DFT results

CsSbF₆ (space group F4̄3m, No. 216)
functional: PBE0
calculated band gap: 8.96 eV

Y₄CuFe₃O₁₂ (space group P1̄, No. 2)
functional: r2SCAN+U
calculated minimum direct energy gap: 1.01 eV

Na₂BaCdBi₂ (space group Pmc2₁, No. 26)
functional: HSE06
calculated band gap: 0.00 eV

KAgNiF₆ (space group F4̄3m, No. 216)
functional: DD-r2SCANH with spin-orbit coupling
calculated band gap: 4.50 eV

Br (space group Cmce)
functional: derived from diffusion Monte Carlo on cohesion (with LDA's fixed nodes, against r2SCAN+rVV10)
cohesive-energy reduction from diffusion quantum Monte Carlo: 0.13 eV/atom

CaLaSn (space group P6₃/mmc, No. 194)
functional: r2SCAN
mass per unit volume: 5.28 g cm⁻³
formation energy ΔE_cp relative to the most competing phases: 44 meV/atom
cohesive energy: 3.80 eV/atom
electronic density of states at the Fermi level N(E_F): 0.64 per eV per atom

KWSbO₆ (space group P4/nmm, No. 129)
functional: r2SCAN
magnetization M: 0.00 Bohr magnetons per atom

Rb₂AgGdCl₆ (space group Fm3̄m, No. 225)
functional: r2SCAN+rVV10
mass per unit volume: 3.61 g cm⁻³
formation energy ΔE_cp relative to the most competing phases: 42 meV/atom
cohesive energy: 3.84 eV/atom

Na₂BaRuO₅ (space group I4/mcm, No. 140)
functional: r2SCAN
magnetization M: 0.22 Bohr magnetons per atom

LiLu₂SbO₆ (space group P2₁/c, No. 14)
functional: HSE06
calculated minimum direct energy gap: 5.84 eV
mass per unit volume: 8.14 g cm⁻³
formation energy ΔE_cp relative to the most competing phases: 29 meV/atom

Na₅Mo₃S₈ (space group R3m, No. 160)
functional: r2SCAN
maximum magnetic moment on an individual atom: 0.23 μB
spontaneous magnetization: 0.00 T
energetic preference for ferromagnetism over the lowest-lying alternative ordering: -0.6 meV per magnetic atom

Mg₂CdWO₆ (space group R3, No. 146)
functional: r2SCAN
formation energy from the elements: -2.41 eV/atom

NiGe (space group P6₃/mmc, No. 194)
functional: r2SCAN
formation energy from the elements: -0.24 eV/atom

BAsO₃ (space group Pbcm, No. 57)
functional: r2SCAN+rVV10
volume per atom: 12.3 Å^3/atom

Na₂NiIrO₄ (space group P2/m, No. 10)
functional: r2SCAN+U
mass per unit volume: 7.00 g cm⁻³
formation energy ΔE_cp relative to the most competing phases: -12 meV/atom

KTlO₂ (space group R3̄m, No. 166)
functional: rev-vdW-DF2
volume per atom: 15.9 Å^3/atom

NaYZrS4 (space group Imma)
functional: r2SCAN
mass per unit volume: 3.14 g cm⁻³
formation energy ΔE_cp relative to the most competing phases: 35 meV/atom
cohesive energy: 5.20 eV/atom

Na₂DyScSe₄ (space group R3̄m, No. 166)
functional: the Hubbard-I limit (on PBEsol, with multiplets scaled to measurement)
valence state of the f-block ion (Hubbard-I limit): 3
energy to transfer an electron from the valence band to the f shell (Hubbard-I): 3.5 eV

Sr₂NiReO₆ (space group I4/m, No. 87)
functional: r2SCAN
remark: the magnetic order is undecided
maximum magnetic moment on an individual atom: 1.68 μB
spontaneous magnetization: 0.29 T
Fermi-level spin polarization magnitude: 99 %
energetic preference for ferromagnetism over the lowest-lying alternative ordering: 3 meV per magnetic atom

PCl6 (space group P-1)
functional: r2SCAN+D4
mass per unit volume: 2.05 g cm⁻³

half-Heusler ScAuSn (space group F4̄3m, No. 216)
functional: r2SCAN with spin-orbit coupling
E_inv (r2SCAN, negative for inverted bands): 1.81 eV

BaRuSn4 (space group I4/mcm)
functional: r2SCAN
bulk modulus B_0: 51 GPa

CaEuTi2O6 (space group Cmmm)
functional: r2SCAN
remark: the magnetic order is undecided
magnetization M: 0.68 Bohr magnetons per atom

Ir₂Be₂Si (space group I4/mmm, No. 139)
functional: r2SCAN
volume per atom: 11.3 Å^3/atom

LiGdTi₂O₆ (space group P2₁/m, No. 11)
functional: r2SCAN+U
volume per atom: 10.8 Å^3/atom

CoRuP (space group P6̄2m, No. 189)
functional: r2SCAN
magnetization M: 0.51 Bohr magnetons per atom

LiCuB2Se4 (space group I-4)
functional: r2SCAN
volume per atom: 17.2 Å^3/atom

Sc3PS2I2 (space group Immm)
functional: r2SCAN+rVV10
mass per unit volume: 3.82 g cm⁻³
formation energy ΔE_cp relative to the most competing phases: 24 meV/atom
cohesive energy: 4.96 eV/atom

RbFeCl4 (space group I41/a)
functional: r2SCAN+U
magnetization M: 0.00 Bohr magnetons per atom

K₅TlP₂S (space group Imm2, No. 44)
functional: r2SCAN
formation energy from the elements: -0.65 eV/atom

ZnNiMnO₄ (space group Imma, No. 74)
functional: r2SCAN+U
magnetization M: 0.14 Bohr magnetons per atom
lab value: ZnNiMnO4 (spinel, Fd-3m): saturation moment per atom = 0.124 μB (4.2 K)

Cs₃Sb₂I₆Cl₃ (space group P3̄m1, No. 164)
functional: HSEsol
volume per atom: 40.1 Å^3/atom